Calculated properties

At the hybrid DFT (HSE06) level, a nitrogen-on-oxygen substitution (N_O) (next to 2 As and 1 Ru) in RuAsO₄ (No. 109) (1 of 16 replaced) (remark: doubtful: it includes the strain energy of another functional's geometry) shows a substitution energy of 2.65 eV.
At the hybrid DFT (HSE06) level, AgBi₂S₃F (No. 11) (remark: doubtful: it relaxed to a cell whose proportions differ from the given one's by over 8%) shows a volume of 22.5 Å³/atom.
According to mBEEF, a sheet of Hf3TiS5Se3 (Cm) (2 layers) has a hole mass (harmonic mean over directions) of 0.249 m_e.
At the DFT (r2SCAN) level, strontium monotelluride (SrTe) (No. 194) shows a bulk modulus of 35 GPa. When SrTe (Fm-3m) is measured, the bulk modulus is 40 GPa (powder, high-pressure X-ray diffraction).
According to hybrid DFT (HSE06), an indium-on-silicon substitution (In_Si) in Cu₂SiS₃ (No. 36) (1 of 6 replaced) (remark: doubtful: it includes the strain energy of another functional's geometry) has a substitution energy of 1.17 eV.
At the PET-MAD-S 1.6 (machine-learned potential) level, Cu₄Al₄S₄Te₃Se (No. 6) shows a bulk modulus of 62 GPa.
According to DFT (r2SCAN), inverse perovskite Sr₃GeO (No. 62) has a density of 4.507 g/cm³, a mean distance to the nearest neighbour of 2.691 Å, a lattice constant a of 7.166 Å, a lattice constant b of 10.12 Å, a lattice constant c of 7.141 Å and a mean distance from Ge to its 8 nearest neighbours of 3.381 Å. As measured, it has a = 7.133, b = 10.097, c = 7.145 Å (diffraction, on the paper's own axes).
At the DFT-PBEsol level, the (101̄0) hexagonal cobaltous sulfide surface (film 5.7 angstroms in thickness) shows a computed band gap of 0.00 eV.
At the rev-vdW-DF2 level, an isolated sheet of Bi₂Sb₄SeTe₈ (No. 8) (layer count 1) (remark: doubtful) shows an electron affinity of 4.51 eV.
At the rev-vdW-DF2 level, SnSi4C3Ge2 (P3m1) shows a density of states within about 0.4 eV of the Fermi level of 0.147 states/eV per atom.
At the DFT (r2SCAN) level, Ta₂WN₃ (tantalum tungsten nitride) (No. 143) shows a density of states within about 0.4 eV of the Fermi level of 0.365 states/eV per atom.
At the DFT-PBEsol level, MoCr4Ir (F-43m) shows a density of states within about 0.4 eV of the Fermi level of 0.979 states/eV per atom.